Calculated properties

Formula & Symmetry & Case & Theory & Remark & Result & lab value \\
\hline
HgMn4S2Te3 & R3m & - & MACE-MPA-0 (machine-learned potential) & not the ground state; without LO-TO splitting & highest phonon wavenumber at q = 0 (without LO–TO splitting) 283 1/cm & - \\
RhCu7 & P4/mmm & - & r²SCAN & - & phonon-limited basal-plane resistivity at 300 K 5.892 uOhm cm; c-axis ρe-ph at 300 K 5.532 uOhm cm; EPC constant λ 0.160; mean free path of electrons at 300 K 18.45 nm & - \\
Rh7In & Fm-3m & - & HSE06 & - & theoretical VBM–CBM gap 0.0 eV & - \\
Mg2Co3In & Cmmm & - & PBEsol & without LO-TO splitting & highest phonon wavenumber at q = 0 (without LO–TO splitting) 334 1/cm & - \\
Mg6CuGa2 & P-62m & - & r²SCAN & doubtful: the k-mesh, or the interpolation on it, may be too coarse & unit-cell parameter a 7.794 Å; cell length c 3.225 Å & - \\
SrSbAs2 & C2/m & - & PBEsol & - & theoretical VBM–CBM gap 0.0 eV & - \\
VCu & P4/mmm & same cell size and shape as VPt & MS2 & - & near-Fermi-level density of states (DOS, window half-width ≈ 0.2 eV) 1.241 states/eV per atom; average band velocity magnitude at EF 3.185 10⁵ m/s & - \\
CoPt2Ni & P2/m & -1.2% equibiaxial strain in (001) & PBEsol & - & net magnetic moment μ 0.8 Bohr magnetons per atom & - \\
MgYNO & Pmc21 & - & HSE06 & - & lowest zone-centre optic mode frequency (negative when imaginary) 109.7 1/cm & - \\
As2O3 & P31c & - & r²SCAN & - & lowest zone-centre optic mode frequency (negative when imaginary) 51.06 1/cm; mean electronic dielectric constant ε∞ 4.022; static refractive index n(0) averaged over directions 2.006; double refraction (ne − no) 0.277 & As2O3 (claudetite): refractive index = 1.92 (at 589 nm, anisotropic crystal); As2O3 (claudetite, P21/c): size of the birefringence = 0.14 (greatest minus least index) \\
Cu2Zn3 & P-3m1 & same cell size and shape as Cu2Al3 & r²SCAN & - & intrinsic resistivity at 300 K 10 uOhm cm & unstrained Cu0.4Zn0.6 (alloy, γ, I-43m): resistivity = 12 μΩ cm (298 K, approximate, read from composition curve) \\
BiRhF6 & R-3 & - & PBEsol & - & hole effective mass (harmonic mean over directions) 2.827 mₑ; polycrystalline shear modulus in the Voigt-Reuss-Hill approximation 16.96 GPa; E_Hill 40.42 GPa; C11 36.23 GPa; C12 2.05 GPa & - \\
ordered K0.25Rb0.75F2 & Immm & - & r²SCAN & doubtful: the cell and its end members may not have kept one structure & mixing energy relative to RbF2 and KF2 in the I4/mmm structure 3.536 meV per atom & - \\
Ba2SnPbO6 & C2/m & -1% uniaxial strain along [100] & DD-r2SCANH & - & theoretical VBM–CBM gap 2.0 eV & - \\
cotunnite-type SnCl2 & - & - & r2SCAN+rVV10 & without LO-TO splitting & highest phonon wavenumber at q = 0 (without LO–TO splitting) 254 1/cm & - \\
ZrCo2Sb2 & I4/mmm & - & LDA & - & near-Fermi-level density of states (DOS, window half-width ≈ 0.2 eV) 0.558 states/eV per atom; spin polarisation near the Fermi level -21.11 %; largest single-site spin moment (m_max) 0.600 Bohr magnetons & - \\
CdZnGe2Sb4 & I-4 & - & r²SCAN & - & mass per unit volume 5.603 g/cm3; ⟨dNN⟩ 2.674 Å; unit-cell parameter a 6.253 Å; cell length c 12.28 Å; mean distance d_avg of the 4 nearest atoms from the Sb site 2.693 Å & - \\
Cu2HgGeS2Te2 & Fmm2 & on the lattice of Cu2HgSnS2Te2 & r²SCAN & - & near-Fermi-level density of states (DOS, window half-width ≈ 0.2 eV) 0.105 states/eV per atom & - \\
SrS3 & Aea2 & same cell size and shape as BaS3 & DD-RSH-CAM & - & theoretical VBM–CBM gap 3.0 eV & - \\
tetragonal YOF & P4/nmm & - & HSE06 & - & V/N 13 A^3/atom & YOF (R-3m): volume = 13.10 Å³/atom (diffraction) \\
CaZn2Si & R-3m & - & PET-MAD-S 1.6 (machine-learned potential) & - & polycrystalline shear modulus in the Voigt-Reuss-Hill approximation 34.10 GPa; E_Hill 83.97 GPa; C11 132.8 GPa; C12 35.49 GPa; C13 20.02 GPa; C33 74.71 GPa & - \\
NbW4MoC6 & P-6m2 & - & PET-OMat-S (machine-learned potential) & - & V/N 11 A^3/atom & - \\
La2Pd2GeAs & P-6m2 & under an applied pressure of 2 GPa & PET-OMat-S (machine-learned potential) & - & V/N 22 A^3/atom & - \\
FeCo2PdN & P4/mmm & - & TM & - & net magnetic moment μ 1.3 Bohr magnetons per atom & - \\
Ta6Nb & R-3 & - & MACE-MPA-0 (machine-learned potential) & - & E_form 0.0 eV atom⁻¹ & - \\
Zr3Ru2NiGa3 & P-62m & - & r²SCAN & - & E_form -0.7 eV atom⁻¹ & - \\
RbYS2 & P-3m1 & - & PET-OMAD-S (machine-learned potential) & - & lattice thermal conductivity (κxx + κyy + κzz)/3 at 300 K 3.786 W/m-K; lattice thermal conductivity perpendicular to the c axis at 300 K 4.545 W/m-K; lattice thermal conductivity in the c direction at 300 K 2.269 W/m-K; directionally averaged lattice thermal conductivity at 300 K without isotope scattering 3.817 W/m-K & - \\
Nb2CoSi2 & Immm & - & HISS & - & theoretical VBM–CBM gap 0.0 eV & - \\
Y2SbO2 & I4/mmm & - & r²SCAN & - & lowest zone-centre optic mode frequency (negative when imaginary) 67.72 1/cm & - \\
Ba2Al7Si & P-4m2 & - & PBEsol & - & V/N 23 A^3/atom & - \\
orthorhombic IrSi & - & - & r²SCAN & without LO-TO splitting & highest phonon wavenumber at q = 0 (without LO–TO splitting) 440 1/cm & - \\
IrGe2 & Pnnm & - & SCAN & doubtful: it includes the strain energy of another functional's geometry & E_form -0.3 eV atom⁻¹ & - \\